Crystal; Space group; System; experiment; Theory; Volume [Å³/atom]
monoclinic Sn₃SeTe₂; C2/m; uniaxial strain ε = +0.8% along [010]; -; GGA-PBEsol; 29.5
cubic LiPdAl₂; Fm3̄m; under 5 GPa pressure; LiPdAl2 (Fm-3m) at ambient pressure: volume = 13.81 Å³/atom (diffraction); r²SCAN; 13.4
V3Co; Pm-3n; -; -; GGA-PBEsol; 12.2
rhombohedral RbAsF₆; R3̄; -; -; GGA-PBE; 18.0
orthorhombic MoAg; Cmmm; -; -; SCAN; 16.0
rhombohedral ordered Ga₀.₅Al₀.₅P₀.₅Sb₀.₅; R3m; -; -; MACE-MPA-0 (machine-learned potential); 24.8
spinel MgLu₂S₄; -; -; volume = 23.44 Å³/atom (diffraction); GGA-PBEsol; 23.0
rhombohedral NiO; R3̄m; -; NiO (Fm-3m): volume = 9.11 Å³/atom (diffraction); GGA-PBEsol; 8.7